DFT results

[DFT-PBE] PtMn [P4/mmm] (remark: not the ground state; without LO-TO splitting): top zone-centre optical mode = 209 cm^-1
[DFT-PBE] wurtzite AlSb, ε_biax = -0.5% in the (11-20) plane: strain perpendicular to the (11-20) plane = 0.319 %
[DFT-PBE] FeBr2 [P42/mnm] (remark: not the ground state; without LO-TO splitting): top zone-centre optical mode = 184 cm^-1
[SCAN] Ge2SbScTe5 [P3m1]: directional harmonic mean hole mass ⟨1/m_h*⟩⁻¹ = 0.100 m_0
[DFT-PBEsol] TiMo [R-3m]: mean atomic volume = 15.7 Å3/atom
[revPBE] Li2TaNbO6 [R3]: calculated band gap = 3.46 eV
[DFT-PBEsol] orthorhombic ZnGeN2 [Pna21]: mean atomic volume = 11.3 Å3/atom [measured: volume 11.40 Å³/atom (diffraction)]
[DFT-r2SCAN] Sr2Mn2ZnSn3 [I4mm]: density of states at the Fermi level = 0.553 states/eV per atom, spin polarization near the Fermi level = -21.53 %, max. atomic spin moment m_s = 3.705 μB
[PET-OMat-S (machine-learned potential)] LaZn2SnAs [P4/nmm]: lowest optical phonon frequency at Γ (imaginary shown as negative) = 25.57 cm^-1
[DFT-PBE] SnBi [I-4m2], ε_biax = +3.6% in the (100) plane (remark: without LO-TO splitting): top zone-centre optical mode = 76 cm^-1
[PW91] SbTaBi2I2 [P-6m2]: electronic density of states near the Fermi level (within about 0.2 eV) = 0.667 states/eV per atom
[DFT-PBE] Sc5Al2N7 [C2/m], ε_biax = -1% in the (001) plane: calculated lowest direct bandgap = 1.252 eV
[r2SCAN+SOC] GaS, nanosheet, in-plane strain: +2.4%, biaxial: calculated lowest direct bandgap = 2.385 eV
[PET-OMat-S (machine-learned potential)] Co6Pd [P-3m1], ε_biax = +1.5% in the (0001) plane: mean atomic volume = 11.8 Å3/atom
[DFT-r2SCAN] Co2CrO5 [Cmcm]: total magnetic moment per atom = 0.25 μB per atom
[PBE+D3(BJ)] demicheleite-(Br) (BiSBr), ε_biax = -3% in the (100) plane: electron band mass = 0.30 m_0
[DFT (LDA)] YNbC2 [R-3m]: formation energy = -0.53 eV atom⁻¹
[LAK] PbSi3O8 [C2]: calculated lowest direct bandgap = 2.538 eV
[PBEsol+D3(BJ)] Ga5AlN6 [P3m1], under biaxial strain of -1.5% in the (0001) plane, other dimensions fixed: calculated lowest direct bandgap = 2.351 eV
[WC] RuIrNi2Al4 [R-3m]: electronic density of states near the Fermi level (within about 0.2 eV) = 0.547 states/eV per atom
[SevenNet-0 (machine-learned potential)] Hf5P5O2 [C2/m] (remark: doubtful: it relaxed to a cell whose proportions differ from the given one's by over 8%): compression modulus = 147 GPa
[optB88-vdW] SnGeTe2 [Pmn21], -2.25% biaxial strain in the (010) plane (remark: doubtful): electronic density of states near the Fermi level (within about 0.2 eV) = 0.057 states/eV per atom
[PET-OMAD-S (machine-learned potential)] Sr2Hg4CdTl [R-3m]: formation energy = -0.43 eV atom⁻¹
[DFT-r2SCAN] HfGeSiO6 [P2]: electron band mass = 0.61 m_0